Calculated properties

We ran HSE06 on CaZrO3 (R-3) (remark: without LO-TO splitting) and found that its highest-frequency Γ mode without LO–TO splitting is 662 cm⁻¹. When TaVCu6Zn4 intermetallic (No. 139) (at 5 GPa) is calculated with r2SCAN (remark: without LO-TO splitting), the highest-frequency Γ mode without LO–TO splitting is 295 cm⁻¹. We ran HSE06 on the sodium mercury indium telluride Na3Hg2In3Te8 (No. 81) (remark: without LO-TO splitting) and found that its highest-frequency Γ mode without LO–TO splitting is 178 cm⁻¹. We ran Stillinger-Weber (force field) on CdZn3S3Te (No. 156) (at 1 GPa) (remark: without LO-TO splitting) and found that its highest-frequency Γ mode without LO–TO splitting is 449 cm⁻¹. When marcasite-type NiSe2 (Pnnm) is calculated with PET-OMat-S (machine-learned potential) (remark: without LO-TO splitting), the highest-frequency Γ mode without LO–TO splitting is 205 cm⁻¹. When the sodium potassium iodide NaK2I3 (No. 164) is calculated with PET-OMat-S (machine-learned potential) (remark: without LO-TO splitting), the highest-frequency Γ mode without LO–TO splitting is 139 cm⁻¹. We ran PBEsol on the rubidium lithium yttrium chloride RbLi2YCl6 (No. 148) (remark: without LO-TO splitting) and found that its highest-frequency Γ mode without LO–TO splitting is 323 cm⁻¹. When Cd6Te5Se (No. 8) (+0.75% biaxial strain in the (010) plane) is calculated with bond-order (force field) (remark: without LO-TO splitting), the highest-frequency Γ mode without LO–TO splitting is 201 cm⁻¹. When the yttrium scandium oxide YSc3O8 (No. 8) (-0.8% biaxial strain in the (010) plane) is calculated with PBEsol (remark: without LO-TO splitting), the highest-frequency Γ mode without LO–TO splitting is 934 cm⁻¹. We ran r2SCAN on Ag2HgPbSTe3 (No. 8) (remark: without LO-TO splitting) and found that its highest-frequency Γ mode without LO–TO splitting is 242 cm⁻¹. We ran PBEsol on Cd4S2SeTe (No. 156) (remark: without LO-TO splitting) and found that its highest-frequency Γ mode without LO–TO splitting is 286 cm⁻¹. When the beryllium zinc telluride BeZnTe2 (No. 31) (-2.4% uniaxial strain along [001]) is calculated with PBEsol (remark: without LO-TO splitting), the highest-frequency Γ mode without LO–TO splitting is 489 cm⁻¹. We ran r2SCAN+D3(BJ) on Pt2SSe3 (No. 8) (at 4 GPa) (remark: without LO-TO splitting) and found that its highest-frequency Γ mode without LO–TO splitting is 323 cm⁻¹. When GeBi4Te7 (No. 164) (-3% biaxial strain in the (0001) plane) is calculated with GFN1-xTB (tight binding) (remark: without LO-TO splitting), the highest-frequency Γ mode without LO–TO splitting is 203 cm⁻¹. When the niobium molybdenum aluminum carbide Nb3MoAl2C2 (No. 156) is calculated with PBEsol (remark: without LO-TO splitting), the highest-frequency Γ mode without LO–TO splitting is 658 cm⁻¹. We ran PET-OMat-S (machine-learned potential) on SrCo2In2 intermetallic (No. 139) (on the lattice of SrIr2In2) (remark: without LO-TO splitting) and found that its highest-frequency Γ mode without LO–TO splitting is 206 cm⁻¹. In the lab, TiO2 (I41/amd) shows a highest zone-centre phonon of 639 cm⁻¹ (anatase, powder, Raman). When anatase TiO2 is calculated with Buckingham (force field) (remark: without LO-TO splitting), the highest-frequency Γ mode without LO–TO splitting is 825 cm⁻¹. When InSbSeTe2 (No. 12) (+3% uniaxial strain along [010]) is calculated with r2SCAN+D3(BJ) (remark: without LO-TO splitting), the highest-frequency Γ mode without LO–TO splitting is 182 cm⁻¹. We ran HSE06 on MnNiCu2 intermetallic (No. 119) (remark: without LO-TO splitting) and found that its highest-frequency Γ mode without LO–TO splitting is 250 cm⁻¹. We ran vdW-DF3-opt2 on B2 BaTe (remark: without LO-TO splitting) and found that its highest-frequency Γ mode without LO–TO splitting is 74 cm⁻¹. When Ga2B2As3Sb (No. 160) (on the lattice of Ga2B2P3Sb) is calculated with MACE-MPA-0 (machine-learned potential) (remark: without LO-TO splitting), the highest-frequency Γ mode without LO–TO splitting is 534 cm⁻¹. We ran r2SCAN on cubic CsCdCl3 (Pm-3m) (remark: without LO-TO splitting) and found that its highest-frequency Γ mode without LO–TO splitting is 233 cm⁻¹. When NaLiAg2HfS4 (No. 111) (+2% biaxial strain in the (001) plane, other dimensions held) is calculated with PBEsol (remark: without LO-TO splitting), the highest-frequency Γ mode without LO–TO splitting is 418 cm⁻¹. When Rh2In2Sn intermetallic (No. 164) (+3% biaxial strain in the (0001) plane) is calculated with r2SCAN (remark: without LO-TO splitting), the highest-frequency Γ mode without LO–TO splitting is 205 cm⁻¹.